Simulation summary

crystal & space group & case & theory & computed bandgap energy [eV] & expt. \\
\hline
Sr₂PbO₄ (strontium orthoplumbate) & P2₁/m & on the lattice of Sr2GeO4 & revPBE0 & 4.25 & unstrained Sr2PbO4 (orthorhombic Pbam): band gap = 1.75 eV (powder, 300 K, UV-Vis diffuse reflectance) \\
LuMn₂Sb₂ & P-3m1 & - & PBEsol & 0.00 & - \\
AlGaHgS₃Se & P1 & - & HISS & 3.02 & - \\
NiV₂O₆ (nickel metavanadate) & C2/m & - & PBEsol+DMFT & 2.35 & - \\